Calculated properties

1. LiIr2AgO6 [R3], -1% uniaxial strain along [11-20]: GGA-PBEsol mean transverse strain 0.438 %
2. O3SrTi [P4mm]: DFT-LDA volume 11.4 Å³/atom; vs experiment: O3SrTi (Pm-3m): volume 11.91 Å³/atom (diffraction)